Simulation summary

[DFT-LDA] Sn6N (space group P-31c) (remark: doubtful): electronic DOS in a window of about ±0.4 eV centered on the Fermi energy = 0.553 states/eV per atom
[GGA-PBEsol] HfNiSi2 (space group P4/mmm), on the lattice of TiNiSi2: mean nearest-neighbour distance = 2.571 Å, mean distance between the hafnium site and the 12 closest atoms = 2.603 Å
[GGA-PBEsol] Sc₂GaN₃ (space group C2/m, monoclinic): theoretical density = 5.216 g/cc, mean nearest-neighbour distance = 2.164 Å, lattice parameter a = 16.09 Å, lattice parameter b = 3.112 Å, cell parameter along the c axis = 5.421 Å, cell angle beta (conventional cell) = 108.9 degrees
[HSE] TiSF2 (space group P4/mmm): theoretical smallest direct gap = 0.713 eV
[GGA-PBE] InGaS₃ (space group C2/m, monoclinic), (100) in-plane biaxial strain of +2%: theoretical band gap = 0.48 eV [experimental value: unstrained InGaS3 (P61): band gap = 2.73 eV (imaging spectroscopic ellipsometry)]
[SevenNet-0 (machine-learned potential)] BaSnHf₂O₆ (space group P4/mmm, tetragonal) (remark: without LO-TO splitting): top zone-centre optical mode = 739 cm-1
[GGA-PBEsol] SnGeSSe (space group R3m, rhombohedral) (remark: doubtful: it relaxed to a cell whose proportions differ from the given one's by over 8%): volume = 22.7 Å³ per atom
[rigid-ion Morse (force field)] GeZr₂O₆ (space group C222, orthorhombic): VRH shear modulus G = 7.71 GPa, Hill Young's modulus EH = 22.47 GPa
[SevenNet-l3i5 (machine-learned potential)] InF₃ (indium fluoride) (space group Fm3̄m, cubic): ΔEf = -1.96 eV/atom [experimental value: InF3 (R-3c): formation enthalpy = -1189.9 kJ/mol (298 K)]
[PET-OMat-S (machine-learned potential)] MnFePdNi (space group Pmmm, orthorhombic): ΔEf = -0.03 eV/atom
[HSE06@PBE] Ga2B2N3As (space group Pmm2), at 1 GPa: theoretical band gap = 1.60 eV
[WC] As₂Se₃ (arsenic triselenide), sheet, uniaxial strain εxx = -1.2%, x ∥ shortest lattice vector: electron affinity = 4.27 eV
[GGA-PBEsol] CdB₂TiO₆ (space group R3̄, rhombohedral): reciprocal of the direction-averaged inverse hole effective mass = 1.082 m_0
[PET-OMAD-S (machine-learned potential)] TaVP₂ (space group C2, monoclinic), (001) in-plane biaxial strain of +1%: volume = 14.5 Å³ per atom
[r2SCAN+rVV10] AlN (space group P63/mmc): CBM effective mass = 0.31 m_0
[PBE0@PBE] CsTlP₂S₆ (space group Imm2, orthorhombic), (100) in-plane biaxial strain of -1.2%: theoretical smallest direct gap = 3.503 eV
[WC] Mo2CoNiSi2 (space group R-3m): net magnetization = 0.30 μB/atom
[r2SCAN+D3(BJ)] CuPt-ordered Ga₂PAs, +1.5% [112̄0] uniaxial strain: volume = 21.3 Å³ per atom
[DFT-LDA] Hf₄S₅SeTe₂ (space group P3m1, trigonal), at the lattice parameters of Mo₄S₅SeTe₂: theoretical band gap = 0.00 eV
[MACE-MPA-0 (machine-learned potential)] Pb₂HfTiO₆ (space group P4/mmm, tetragonal): C44 = 79.88 GPa
[r²SCAN] BaHfTi₂O₇ (space group Imma, orthorhombic): reciprocal of the direction-averaged inverse hole effective mass = 0.714 m_0
[GW (G0W0 from PBE)] InAlP2 (space group P-4m2): theoretical smallest direct gap = 2.327 eV [experimental value: Al0.5In0.5P (alloy, F-43m): smallest direct gap = 2.69 eV (film, 5 K)]
[GGA-PBEsol] Si₇Ge (space group P4̄3m, cubic) (remark: doubtful: the gap is so narrow that the bands may be inverted): CBM effective mass = 0.28 m_0
[GGA-PBE] wurtzite indium antimonide (space group P6₃mc, hexagonal): volume = 36.1 Å³ per atom [experimental value: InSb (F-43m): volume = 33.98 Å³/atom (diffraction)]